GaIn3P4O16 [C2] by MN15-L → electron effective mass m* 0.30 mₑ
Ag14RuCo [Cmmm] by GGA-PBEsol → density of electronic states g(E) within roughly 0.4 eV on either side of the Fermi level 0.614 states/eV per atom, spin polarization near the Fermi level -33.01 %, largest on-site spin moment 1.759 μB
TiZrHf6P2 [P4/mmm] by SevenNet-l3i5 (machine-learned potential) → lowest zone-center optical phonon frequency (negative if imaginary) -49.82 cm-1
Ta3W3Ti2 [Immm], at 4 GPa by r²SCAN → lattice parameter a 3.215 Å, unit cell dimension b 4.508 Å, c 18.26 Å, density 14.94 g/cm3, mean nearest-neighbor separation 2.718 Å, d_min(Ti–first shell) 2.669 Å
germanium-IV by GGA-PBEsol (remark: without LO-TO splitting) → maximum zone-center phonon frequency (no LO-TO splitting) 254 cm-1; vs measured: Ge (diamond cubic, Fd-3m): highest zone-centre phonon = 300.5 cm⁻¹ (300 K, micro-Raman spectroscopy)
Sb2InSn [P4/mmm] by GGA-PBEsol → elastic stiffness coefficient c44 10.54 GPa, ν_H 0.322, polycrystalline longitudinal sound velocity 3.568 km/s, transverse elastic wave velocity in the polycrystal 1.827 km/s, elastic Debye temperature θ_D 201.1 K
ordered TiSe1.5Te0.5 [P-6m2], +2.4% axial strain in the [0001] direction by DFT-LDA → density of electronic states g(E) within roughly 0.4 eV on either side of the Fermi level 0.670 states/eV per atom
Sc2CuIn3 [P3m1] by PET-OMAD-S (machine-learned potential) → B_0 74 GPa
Nb3TaAsP3 [Cm], (001)-plane biaxial strain: -4.5% by r²SCAN → density of electronic states g(E) within roughly 0.2 eV on either side of the Fermi level 0.121 states/eV per atom, total energy per atom referenced to zero strain 71.64 meV/atom, mean biaxial stress (tension positive) -16.22 GPa
Pb6SSeTe4 [Cm] by WC → electron effective mass m* 0.14 mₑ
Ga2In4Se5S [P3m1], at a pressure of 6 GPa by MS-B86bl → calculated E_gap 0.9 eV
BrI [P63/mmc] by r²SCAN+D3(BJ) → volume 49 Å3/atom
Ir2MoIn [P4/mmm] by LAK → density of electronic states g(E) within roughly 0.2 eV on either side of the Fermi level 0.461 states/eV per atom, average band velocity magnitude at E_F 6.640 10⁵ m/s
Mn2HfAs2 [I4/mmm], (110)-plane biaxial strain: +0.5% by HSE → density of electronic states g(E) within roughly 0.2 eV on either side of the Fermi level 0.450 states/eV per atom, total energy per atom referenced to zero strain 0.631 meV/atom, mean biaxial stress (tension positive) 1.101 GPa
AgTi [Pm-3m] by RPA@PBEsol (remark: doubtful: it includes the strain energy of another functional's geometry) → E − E(P4/mmm) 27.51 meV/atom
NbCoNiCu [Pmmm] by GGA-PBEsol → density 9.349 g/cm3, mean nearest-neighbor separation 2.491 Å, lattice parameter a 3.400 Å, unit cell dimension b 3.642 Å, c 3.931 Å, average Nb-site bond length (12 nearest neighbors) 2.590 Å